{"compound": "Fe5Ni", "space_group": "R-3m", "system": "+1.6% biaxial strain in the (11-20) plane", "method": "PBE", "average volume per atom [Å³ per atom]": 13.8}
{"compound": "SiO2", "space_group": "P6222", "system": "-1.5% biaxial strain in the (10-10) plane", "method": "PBEsol", "average volume per atom [Å³ per atom]": 13.7, "measured": "unstrained SiO2 (P6222): volume 13.23 Å³/atom (diffraction)"}
{"compound": "ordered SrHf0.5Ti0.5O3", "space_group": "P4/mmm", "method": "SevenNet-0 (machine-learned potential)", "average volume per atom [Å³ per atom]": 13.2}
{"compound": "dizinc stannate (Zn2SnO4)", "space_group": "Pbam", "method": "RPBE", "average volume per atom [Å³ per atom]": 12.5}
{"compound": "Pb4C3Ge", "space_group": "Amm2", "system": "+2% uniaxial strain along [001]", "method": "PBEsol", "average volume per atom [Å³ per atom]": 21.7}
{"compound": "Ni6HfGe3Si3", "space_group": "P-6m2", "system": "-1.5% biaxial strain in the (0001) plane", "method": "PET-MAD-S 1.6 (machine-learned potential)", "average volume per atom [Å³ per atom]": 12.3}
{"compound": "ordered In0.5Sc0.5N", "space_group": "P3m1", "system": "at 12 GPa", "method": "PBEsol", "average volume per atom [Å³ per atom]": 13.1}
{"compound": "Li7AuO4", "space_group": "R-3m", "system": "at 8 GPa", "method": "MACE-MPA-0 (machine-learned potential)", "average volume per atom [Å³ per atom]": 11.6}
{"compound": "AuNa5Sb2", "space_group": "R-3m", "method": "MACE-MPA-0 (machine-learned potential)", "average volume per atom [Å³ per atom]": 27.6}
{"compound": "CsCl-type AgLi", "space_group": "Pm-3m", "method": "PBE", "average volume per atom [Å³ per atom]": 16.0, "measured": "volume 15.90 Å³/atom (diffraction)"}
{"compound": "ordered CuGe0.5Sn0.5O2", "space_group": "P4mm", "method": "rev-vdW-DF2", "average volume per atom [Å³ per atom]": 14.1}
{"compound": "GeBiSbTe4", "space_group": "I-4m2", "method": "r2SCAN", "average volume per atom [Å³ per atom]": 32.9}
{"compound": "VSi5C6", "space_group": "P-4m2", "system": "at 10 GPa", "method": "PBE", "average volume per atom [Å³ per atom]": 10.2}
{"compound": "P2OTe2", "space_group": "P4/nmm", "method": "MACE-MPA-0 (machine-learned potential)", "average volume per atom [Å³ per atom]": 21.0}
{"compound": "VNbO4", "space_group": "Pc", "system": "-1.6% biaxial strain in the (001) plane", "method": "CHGNet 0.3.0 (machine-learned potential)", "average volume per atom [Å³ per atom]": 11.5}
{"compound": "Sn6CuAu2In3", "space_group": "P-3m1", "method": "revPBE", "average volume per atom [Å³ per atom]": 27.4}
{"compound": "Sn2PdAg5", "space_group": "Pmm2", "method": "PET-OMat-S (machine-learned potential)", "average volume per atom [Å³ per atom]": 18.9}
{"compound": "ordered InSbS1.5Se1.5", "space_group": "R3m", "system": "at 1 GPa", "method": "PBE+D3(BJ)", "average volume per atom [Å³ per atom]": 23.7}
{"compound": "Ti4H5", "space_group": "P-42m", "system": "-1.5% biaxial strain in the (001) plane", "method": "PBEsol", "average volume per atom [Å³ per atom]": 8.7}
{"compound": "ordered Si0.5Sn0.5", "space_group": "Pm-3m", "method": "GFN1-xTB (tight binding)", "average volume per atom [Å³ per atom]": 17.2}
{"compound": "NiCoGeSi", "space_group": "Pmc2_1", "system": "+1.5% uniaxial strain along [010]", "method": "PET-OMat-S (machine-learned potential)", "average volume per atom [Å³ per atom]": 12.7}
{"compound": "Tl2BiAsSnS6", "space_group": "P3", "method": "r2SCAN", "average volume per atom [Å³ per atom]": 27.2}
{"compound": "Zn2AsI", "space_group": "P-6m2", "system": "at 1 GPa", "method": "PBE", "average volume per atom [Å³ per atom]": 22.7}
{"compound": "silver(I) metaphosphate (AgPO3)", "space_group": "R3m", "method": "PBE", "average volume per atom [Å³ per atom]": 16.0, "measured": "AgPO3 (P21/c): volume 13.11 Å³/atom (diffraction)"}